Simulation summary

Calculations on AlGa3PAs3 [Amm2] (+1.5% biaxial strain in the (001) plane) with DFT-HSE06 yield a minimum optical phonon frequency ω_min at the Γ point (imaginary modes negative) of 67.48 cm⁻¹.
With DFT-r2SCAN, we obtain for vacancy-ordered double perovskite HfCs2Cl6 a calculated density of 3.816 g/cm³, an average nearest-neighbour interatomic distance of 2.728 angstrom, a lattice parameter along the a axis of 10.46 angstrom and an average distance from the Hf site to its 6 nearest neighbors of 2.450 angstrom. Measurements on it find a density of 3.9 g/cm³ (single crystal) and a = 10.421 Å (300 K, powder X-ray diffraction).
Calculations on AgScBa2O4 [P4/mmm] with vdW-DF3-opt1 yield an incompressibility of 93 GPa.
Calculations on NiIrW2 [P4/mmm] with DFT-r2SCAN yield a DOS near EF (about ±0.2 eV) of 0.544 states/eV per atom, an average Fermi velocity of 4.758 10⁵ m/s, a directionally averaged bare plasma frequency of 5.836 eV, a bare in-plane plasma frequency ωp,ab of 6.408 eV, a Drude plasma energy ħω_p along the c axis of 4.477 eV and a direction-averaged ρλ of 10.12 10⁻¹⁶ Ω m².
With DFT-PBEsol, we obtain for Ag2MgSiTe4 [I-42m] an E_form of -0.22 eV/atom.
With PBEsol+DMFT, we obtain for Nb2WCN2 [Amm2] a maximum long-time d-shell magnetic moment in the paramagnetic phase of 0.000 μB, a maximum short-time (τ = 0) d-shell moment of 1.601 μB and a mass enhancement m*/m of 1.060.
Calculations on GaZrSc2C [P4/mmm] with MACE-MPA-0 (machine-learned potential) yield a G_VRH of 85.42 GPa, a Hill Young's modulus EH of 203.3 GPa, a single-crystal elastic constant C11 of 215.4 GPa, a single-crystal elastic constant C12 of 54.69 GPa, a single-crystal elastic constant C13 of 50.67 GPa and a single-crystal elastic constant C33 of 243.0 GPa.
With PET-MAD-S 1.6 (machine-learned potential), we obtain for VTaGe [Fmmm] an incompressibility of 173 GPa.
Calculations on GaMoNbTi [P4mm] with DFT-r2SCAN yield a room-temperature resistivity of 33.2 uOhm cm.
Calculations on D019 Fe3Ga [P63/mmc] (-1.6% biaxial strain in the (10-10) plane) with DFT-r2SCAN yield a DOS near EF (about ±0.2 eV) of 0.589 states/eV per atom, a spin polarization near the Fermi level of -35.06 %, a largest single-site spin moment (m_max) of 2.694 μB, a total energy per atom referenced to zero strain of 4.322 meV/atom and a half-trace of the in-plane stress tensor (compression negative) of -3.474 GPa. Experiment gives unstrained Fe3Ga (Fm-3m) an ordered moment of 2.5 μB (for Fe).
Calculations on V2W3C5 [Amm2] with r2SCAN+D3(BJ) yield an E_form of -0.19 eV/atom.
Calculations on Pd2SrBaP2 [P-3m1] with DFT-HSE06 yield a calculated band gap Eg of 0.00 eV.
Calculations on BaS3 [P-421m] (+1.5% biaxial strain in the (001) plane, other dimensions held) with DFT (LDA) yield a total energy per atom referenced to zero strain of 2.780 meV/atom and a half-trace of the in-plane stress tensor (compression negative) of 1.632 GPa.
With vdW-DF-cx, we obtain for SnCdAgCuS4 [I-4] an incompressibility of 69 GPa.
Calculations on PbVO2 [R-3m] with r2SCAN+SOC yield a DOS near EF (about ±0.2 eV) of 0.583 states/eV per atom, a largest single-site spin moment (m_max) of 1.731 μB and a maximum absolute site-resolved orbital moment m_orb of 0.048 μB.
With mBEEF, we obtain for CuLuO2 [P63/mmc] a volume per atom of 14.7 Å3/atom.